Compound  Space group  System  Theory  Remark  Result  measured
Cu1 Ga1 Y2  #225  -  hybrid DFT (HSE06)  -  mean atomic volume 22.3 A^3/atom  -
La2 O6 Sn1 Sr1  #148  -  DFT-PBEsol  -  compression modulus 95 GPa  -
Al3 Ti4  #191  +4.5% shear strain between [1-100] and [0001]  DFT (r2SCAN)  -  DOS within ~0.2 eV of E_F 0.547 states/eV per atom; energy difference ΔE with respect to the unstrained lattice 9.883 meV per atom; shear stress component 4.316 GPa  -
Cd2 Mg1 O4 Zn1  #74  -  GW (G0W0 from HSE06)  -  calculated band gap 2.19 eV  -
W2VB4  Immm  -  SCAN  doubtful: it includes the strain energy of another functional's geometry  formation energy -0.46 eV per atom  -
tetragonal PdO  -  -  hybrid DFT (HSE06)  -  calculated band gap 0.89 eV  optical gap = 0.6 eV (298 K, diffuse reflectance)
Al1 Bi1 Ga1 P1  #9  -  PBEsol+D3(BJ)  -  mixing energy relative to Al₂PBi and Ga₂PBi in the I-42d structure 2.785 meV per atom  -
Al1 In3 Sb4  #115  -  hybrid DFT (HSE06)  -  calculated band gap 0.75 eV  -
Ta2TiMo9  Immm  -  OFR2  -  DOS within ~0.4 eV of E_F 0.584 states/eV per atom  -
Ag2 Hg1 S4 Sn1  #121  -  DFT-PBEsol  -  second-order elastic constant C44 22.17 GPa; Poisson's ratio (Hill) 0.386; longitudinal acoustic velocity (polycrystalline average) 3.783 km/s; S-wave velocity of the polycrystalline material 1.632 km/s; Debye temperature (elastic) 190.6 K  -
L12 ZrRh₃  #221  +3.6% biaxial strain in the (111) plane  hybrid DFT (HSE06)  -  mean atomic volume 15.7 A^3/atom  unstrained ZrRh3 (Pm-3m): volume = 15.06 Å³/atom (diffraction)
N3 Sc1 W1  #26  -  PET-MAD-S 1.6 (machine-learned potential)  -  mean atomic volume 11.8 A^3/atom  -
Ba2 O6 Tl1 V1  #225  -  DFT-PBEsol  -  low-frequency dielectric constant 87.0  -
O3 Ru2  #167  -  GFN1-xTB (tight binding)  -  lowest zone-centre optic mode frequency (negative when imaginary) 106.6 1/cm  -
BaSr3Cl4F4  I4mm  -  DFT-PBEsol  -  low-frequency dielectric constant 9.3  -
K2 O4 Rb1 Re1  #82  -  hybrid DFT (HSE06)  without LO-TO splitting  highest phonon wavenumber at q = 0 (without LO–TO splitting) 881 1/cm  -
C2 Mo1 Ta2 W1  #156  -  DFT (r2SCAN)  -  DOS within ~0.2 eV of E_F 0.367 states/eV per atom; direction-averaged ω_p 5.377 eV; intraband plasma energy for polarisation parallel to the basal plane 5.313 eV; ħω_p,c 5.501 eV; directionally averaged resistivity–mean free path product 11.24 10⁻¹⁶ Ω m²; (ρλ)_ab 11.12 10⁻¹⁶ Ω m²  -
Co4 Si4 Ta1 Zr1  #65  -0.8% biaxial strain in the (001) plane  DFT-PBEsol  without LO-TO splitting  highest phonon wavenumber at q = 0 (without LO–TO splitting) 566 1/cm  -
Ge5C  P21  +4.5% uniaxial strain along [010]  hybrid DFT (HSE06)  -  mean atomic volume 17.4 A^3/atom  -
InAl3P2Sb2  Cm  +1% biaxial strain in the (001) plane  SevenNet-0 (machine-learned potential)  -  lowest zone-centre optic mode frequency (negative when imaginary) 59.57 1/cm  -
Pd2 Ta1  #63  +1.6% biaxial strain in the (001) plane, other dimensions held  DFT (r2SCAN)  without LO-TO splitting  highest phonon wavenumber at q = 0 (without LO–TO splitting) 207 1/cm  -
Ge7 Si1  #121  -  DFT (r2SCAN)  -  mean atomic volume 22.4 A^3/atom  -
Fe1 Si1  #221  at 12 GPa  PET-OMAD-S (machine-learned potential)  -  longitudinal acoustic velocity (polycrystalline average) 8.377 km/s; S-wave velocity of the polycrystalline material 4.607 km/s; Debye temperature (elastic) 715.5 K  Fe1 Si1 (epsilon, P213) at ambient pressure: Debye temperature = 494 K (from Mössbauer f-factor, 300-850 K, Mössbauer spectroscopy)
ZnSiN2  R-3m  -  PET-OMAD-S+D3(BJ) (machine-learned potential)  -  lowest zone-centre optic mode frequency (negative when imaginary) 105.5 1/cm  -
Ge3 Sn2  #160  -  hybrid DFT (HSE06)  -  formation energy 0.05 eV per atom  -
Ca2 Mg1 Se3  #71  -  r2SCAN+D3(BJ)-ATM  -  mean atomic volume 23.9 A^3/atom  -
Cd6 Mg1 Se3 Te4  #160  -  HSEsol  -  calculated minimum direct band gap 1.041 eV; hole effective mass (harmonic mean over directions) 0.298 mₑ  -
Ga2 Mn1  #191  -  rSCAN  -  DOS within ~0.4 eV of E_F 0.430 states/eV per atom; maximum local spin moment 3.892 μB  -
wurtzite-derived BeSiN₂  -  -1.6% biaxial strain in the (001) plane  evGW0@r2SCAN  doubtful: the result may have an error that comes from the set-up or the analysis  calculated minimum direct band gap 6.958 eV  -
fluorite-type BaF₂  -  started as C2/m  DFT (r2SCAN)  -  formation energy -4.18 eV per atom  formation enthalpy = -1192 kJ/mol (cubic)
Ca1 O1 S1 Zn1  #186  -  DFT-PBEsol  -  lowest zone-centre optic mode frequency (negative when imaginary) 68.62 1/cm  -
Ag3 Al1 Ga1 Sr1  #194  -  hybrid DFT (HSE06)  -  highest Gamma-point phonon wavenumber of the calculated cell 260.4 1/cm; mixing energy relative to SrAg₃Ga₂ and SrAg₃Al₂ in the P6/mmm structure 4.127 meV per atom  -